Simulation summary

Calculations on an ultrathin sheet of NbSSe (+3% biaxial strain in its plane) with GFN1-xTB (tight binding) yield an electronic density of states near the Fermi level (within about 0.2 eV) of 1.579 states/eV per atom, an energy relative to the unstrained structure of 12.62 meV/atom and an average in-plane stress σ_2D (+ tensile, − compressive) of 1.958 N/m.
With DFT-PBEsol, we obtain for ordered PbHf0.5Ti0.5O3 [Fm-3m, no. 225] (+2.4% uniaxial strain along [110]) an energy relative to the unstrained structure of 2.924 meV/atom and a longitudinal stress in uniaxial tension (+) or compression (−) of 3.713 GPa.
With DFT-PBE, we obtain for Ta3BC2 [I4/mmm] (at 16 GPa) a unit-cell edge length a of 3.142 Å, a length of lattice vector c of 13.35 Å, a density of 14.56 g/cm³, an average distance from each atom to its closest neighbor of 2.209 Å and a ⟨d⟩ from the Ta site to its 6 NNs of 2.223 Å.
With optB88-vdW, we obtain for Ge9Si2C5 [Pm, no. 6] a formation energy of 0.62 eV per atom.
With vdW-DF-C09, we obtain for Pb3ZrTi2O9 [Pmm2, no. 25] (remark: doubtful) a CBM effective mass of 0.86 m0.
With PBE+D3(BJ), we obtain for TiMoS4 [P-6m2, no. 187] (+0.75% shear strain between [11-20] and [1-100]) an energy relative to the unstrained structure of 0.189 meV/atom and a shear stress of 0.479 GPa.
With r2SCAN+D3(BJ), we obtain for Heusler AuCuZn2 [Fm-3m] (+1% uniaxial strain along [111]) a calculated band gap of 0.00 eV.
Calculations on CaSe2 [I4/mmm] (+3% uniaxial strain along [001]) with PBEsol+D3 yield a mean atomic volume of 24.8 Å³ per atom.
With DFT-r2SCAN, we obtain for Cs2MnTe2 [Ibam, no. 72] a d_max from Mn to its first coordination shell of 2.784 Å.
Calculations on NdFeS3 [Pm-3m, no. 221] with PET-OMat-S (machine-learned potential) (remark: without LO-TO splitting) yield a highest optical phonon frequency at Γ of 348 cm-1.
Measurements on GaN (F-43m) find a Knoop hardness of 1830 kgf/mm² (zincblende). Measurements on GaN (P63mc) find a longitudinal speed of sound of 7.8 km/s (from the single-crystal elastic constants), a transverse speed of sound of 4.44 km/s (from the single-crystal elastic constants) and a Debye temperature of 600 K (298 K). Calculations on zinc-blende GaN [F-43m] with PET-OMAD-S (machine-learned potential) yield a hardness (Vickers, empirical estimate) of 15.10 GPa, a longitudinal sound speed in the polycrystalline material of 7.156 km/s, a speed of sound (shear waves, polycrystal) of 4.046 km/s and a θ_D from elastic constants of 595.6 K.
Calculations on Cs2Mn2Sb2O7 [Imm2, no. 44] with DFT-r2SCAN yield a net magnetic moment μ of 0.61 Bohr magnetons per atom.
Calculations on CoAl7 [P-6m2, no. 187] with PET-OMat-S (machine-learned potential) (remark: without LO-TO splitting) yield a highest optical phonon frequency at Γ of 349 cm-1.
With DFT-PBEsol, we obtain for ScNbAs2 [P-6m2, no. 187] (at 5 GPa) a volume change of -3.666 %.
In experiments on Al (Fm-3m), the transverse speed of sound is 3.1 km/s (torsion wave in bar). In experiments on Al (phase not stated), the Debye temperature is 428 K (limit as T approaches 0 K). With DFT-PBE, we obtain for hcp Al [P6_3/mmc, no. 194] (started as hcp) a speed of sound (shear waves, polycrystal) of 2.863 km/s and a θ_D from elastic constants of 377.3 K.
With PET-OMat-S (machine-learned potential), we obtain for PdRuSi [P-62m, no. 189] a lowest zone-centre optic mode frequency (negative when imaginary) of 53.65 cm-1.
Experimentally, unstrained CdIn2Se4 (α, P-42m) has a smallest direct gap of 1.65 eV (thermoreflectance). Calculations on CdIn2Se4 [P-42m] (-3.6% uniaxial strain along [100], other dimensions held) with PBE0 yield a calculated lowest direct bandgap of 2.534 eV.
Calculations on WNbS3Te [P-6m2, no. 187] with RPBE (remark: doubtful) yield an electronic density of states near the Fermi level (within about 0.4 eV) of 0.394 states/eV per atom.
Calculations on hexagonal close-packed Zn with PBE+D3(BJ) yield an electronic density of states near the Fermi level (within about 0.2 eV) of 0.181 states/eV per atom and a mean Fermi speed of 14.65 10⁵ m/s.
Calculations on Se [Pm-3m, no. 221] with r2SCAN+D3(BJ) (remark: doubtful: it includes the strain energy of another functional's geometry) yield a ΔE relative to P3121 of 191.4 meV/atom.
Calculations on Na2CoMnO4 [P-3m1, no. 164] with DFT-PBE (remark: doubtful) yield an electronic density of states near the Fermi level (within about 0.2 eV) of 0.533 states/eV per atom, a spin polarisation of the electronic states near the Fermi level of 5.65 % and a maximum atom-resolved spin moment of 2.741 Bohr magnetons.
In experiments on VBO3 (R-3c), the volume is 8.64 Å³/atom (diffraction). Calculations on calcite-type VBO3 with PET-OMat-S (machine-learned potential) yield a mean atomic volume of 9.4 Å³ per atom.
In experiments on Nd2O3 (P-3m1), a = 3.83, c = 6 Å (trigonal A-type, ceramic, 2 K, neutron powder diffraction) and the density is 7.24 g/cm³ (hexagonal, 298 K). With DFT-PBEsol, we obtain for A-type Nd2O3 a unit-cell edge length a of 3.753 Å, a length of lattice vector c of 5.920 Å, a density of 7.737 g/cm³ and an average distance from each atom to its closest neighbor of 2.331 Å.
Calculations on zincblende MgTe with CHGNet 0.3.0 (machine-learned potential) yield a G_VRH of 5.44 GPa, an E_VRH of 15.82 GPa, a C11 of 62.40 GPa, a C12 of 54.75 GPa, a C44 of 6.89 GPa and a ν_H of 0.454.